First-principles data

Formula & Symmetry & Case & Method & Calculated energy gap [eV] & experiment \\
\hline
CrReFeAl & Pmmm & - & hybrid DFT (HSE06) & 0.00 & - \\
tetragonal Cu$_2$CaSiS$_4$ & I-42m & +1.6% [100] uniaxial strain & RS-DDH & 3.12 & - \\
tetragonal AlGa$_2$NP$_2$ & I-4m2 & (001) biaxial strain, ε = -3.6% & SCAN0 & 2.05 & - \\
Ti4C5 & I4/m & - & DFT (r2SCAN) & 0.00 & - \\
trigonal In$_3$Co$_2$ & P-3m1 & - & HISS & 0.00 & - \\
MgZn3O4 & R-3m & at 4 GPa & N12-SX & 3.51 & MgZn3O4 (alloy, P63mc): band gap 3.83 eV (film, optical absorption) \\
tetragonal CdHgC$_4$N$_4$S$_4$ & I-4 & - & DFT-PBEsol & 2.64 & band gap 3.27 eV \\
Zn3Al & P-6m2 & - & WC & 0.00 & - \\
trigonal Tl$_2$Y$_2$SSe$_3$ & P3m1 & - & ωB97X & 5.67 & - \\
rhombohedral Zn$_3$MgSTe$_3$ & R3m & lattice fixed to that of CdZn$_3$STe$_3$ & r2SCAN+D3(BJ)-ATM & 1.67 & - \\
wurtzite CdSe & P6$_3$mc & - & hybrid DFT (HSE06) & 1.54 & band gap 1.7 eV (bulk) \\
Ca2ZnH3O3F3 & Cm & - & hybrid DFT (HSE06) & 6.13 & - \\
monoclinic HgZn$_2$AsI$_3$ & Pm & - & r2SCAN0 & 2.65 & - \\
orthorhombic GaTlSe$_2$ & Pmn2$_1$ & - & hybrid DFT (HSE06) & 0.85 & GaTlSe2 (C2/c): band gap 1.93 eV \\
rhombohedral Sc$_4$ZnAs$_4$S & R3m & - & DFT-PBEsol & 1.12 & - \\
orthorhombic ZnCa$_2$O$_3$ & Immm & - & hybrid DFT (HSE06) & 2.72 & - \\
Ag2GeTe2O & Cmc21 & - & r2SCAN+rVV10 & 0.26 & - \\
tetragonal ordered Cd$_{0.5}$Hg$_{0.5}$Te & P-4m2 & SL with (m, n) = (2, 2) & evGW0@r2SCAN & 0.55 & - \\
orthorhombic CdAsP & I2$_1$2$_1$2$_1$ & - & TASK & 1.16 & - \\
monoclinic Cd$_2$Ge$_2$P$_3$As & C2 & - & HISS & 1.90 & - \\
tetragonal Ba$_4$Ge$_3$O$_{10}$ & I4/mmm & - & DFT (r2SCAN) & 1.03 & - \\
tetragonal CuAu$_2$SbS$_4$ & I-42m & - & hybrid DFT (HSE06) & 0.00 & - \\
rhombohedral Sn$_3$Te$_2$Se & R32 & - & DFT (r2SCAN) & 0.00 & - \\
trigonal Sc$_3$C$_2$ & P-3m1 & under 10 GPa & WC & 0.00 & - \\
monoclinic Zn$_4$BeSe$_2$Te$_3$ & Cm & under 2 GPa & hybrid DFT (HSE06) & 2.22 & - \\
monoclinic Cd$_2$Pb$_2$S$_3$Te & Pm & +1.5% [010] uniaxial strain & DFT (LDA) & 0.57 & - \\
monoclinic PtNb & P2/m & lattice fixed to that of NbCu & HISS & 0.00 & unstrained PtNb (phase not stated): band gap 0 eV (a metal, no gap) \\
Ag3AuSe2 & R-3c & - & hybrid DFT (HSE06) & 0.96 & Ag3AuSe2 (I4132): band gap 0.9 eV (powder, diffuse reflectance) \\
cubic SnSr$_6$O$_8$ & Fm-3m & - & hybrid DFT (HSE06) & 3.97 & - \\
rhombohedral ZnMg$_3$Si$_2$O$_8$ & R-3m & - & DD-r2SCANH+SOC & 7.76 & - \\
monoclinic TaLaO$_4$ & C2/c & - & B1WC & 5.51 & - \\
cubic BiK$_3$Te$_4$ & I-43m & - & DFT (LDA) & 0.00 & - \\